Computed values

Q: What does hybrid DFT (HSE06) give for Os3As2P4 (space group P2/m, monoclinic)?
A: The computed minimum direct energy gap is 1.72 eV and the bandgap calculated with spin–orbit coupling (SOC) is 1.29 eV.

Q: What does hybrid DFT (HSE06) give for SrCa(CO3)2 (space group R-3)?
A: The computed minimum direct energy gap is 7.04 eV, the density ρ is 3.07 g cm⁻³ and the energy relative to the most stable decomposition products is 12 meV per atom.

Task: estimate the hybrid DFT (HSE06) result for Ca2Zn3SiP2 (space group P6_3/mmc, hexagonal).
Answer: computed minimum direct energy gap 0.49 eV

Q: What does hybrid DFT (HSE06) give for BaPa2O6 (space group I4/mmm, tetragonal)?
A: The computed minimum direct energy gap is 3.43 eV.

Task: estimate the r2SCAN+U result for MnTi3O6 (space group P1).
Answer: computed minimum direct energy gap 0.77 eV

Task: estimate the r2SCAN+U result for NiMnO2 (space group R-3m).
Answer: computed minimum direct energy gap 2.80 eV

Task: estimate the hybrid DFT (HSE06) result for Li9Al4As7 (space group F-43m, cubic).
Answer: computed minimum direct energy gap 0.96 eV

Q: What does r2SCAN0 give for SiO2 (space group Pn-3m)?
A: The computed minimum direct energy gap is 9.06 eV and the density ρ is 3.78 g cm⁻³.
Experimentally, SiO2 (P42/mnm) has an optical gap of 8.75 eV (single crystal, 290 K, optical absorption threshold). Experimentally, SiO2 (phase not stated) has a density of 2.65 g/cm³ (crystalline).

Q: What does hybrid DFT (HSE06) give for NaCuBe2O4 (space group C2/m)?
A: The computed minimum direct energy gap is 2.38 eV.

Q: What does hybrid DFT (HSE06) give for KLiSiN2 (space group Cccm, orthorhombic)?
A: The computed minimum direct energy gap is 5.19 eV and the density ρ is 2.53 g cm⁻³.

Q: What does r2SCANh give for Sr2BN2H (space group Cmcm, orthorhombic)?
A: The computed minimum direct energy gap is 3.41 eV, the density ρ is 3.71 g cm⁻³ and the energy relative to the most stable decomposition products is 47 meV per atom.

Q: What does hybrid DFT (HSE06) give for Li4BiSe2I3 (space group P3m1)?
A: The computed minimum direct energy gap is 2.06 eV.

Q: What does hybrid DFT (HSE06) give for AgBiO2 (space group P2_1/m, monoclinic)?
A: The computed minimum direct energy gap is 3.08 eV and the density ρ is 7.81 g cm⁻³.

Q: What does hybrid DFT (HSE06) give for YMg3As3 (space group R3m, rhombohedral)?
A: The computed minimum direct energy gap is 1.98 eV.

Q: What does hybrid DFT (HSE06) give for CsZn2AlTe4 (space group C222, orthorhombic)?
A: The computed minimum direct energy gap is 2.06 eV.

Q: What does hybrid DFT (HSE06) give for BaGeS3 (space group P2_1/c, monoclinic)?
A: The computed minimum direct energy gap is 2.62 eV.